In experiments on TiSe2 (P-3m1), the volume is 21.60 Å³/atom (diffraction). When 1T-TiSe2 is calculated with SCAN, the volume is 22.8 Å³ per atom.
In the lab, Co2B (I4/mcm) shows a volume of 8.85 Å³/atom (diffraction). When Co2B (space group I4/mcm) is calculated with r²SCAN+D3, the volume is 8.5 Å³ per atom.
Measurements on Cd12Ge17B8O58 (P-4) find a volume of 11.02 Å³/atom (293 K, diffraction). We ran DFT-r2SCAN on Cd12Ge17B8O58 (space group P-4) and found that its volume is 11.1 Å³ per atom.
As measured, Pd3P2S8 (P-3m1) has a volume of 22.54 Å³/atom (diffraction). When Pd3P2S8 (space group P-3m1, trigonal) is calculated with PBE+D3, the volume is 22.4 Å³ per atom.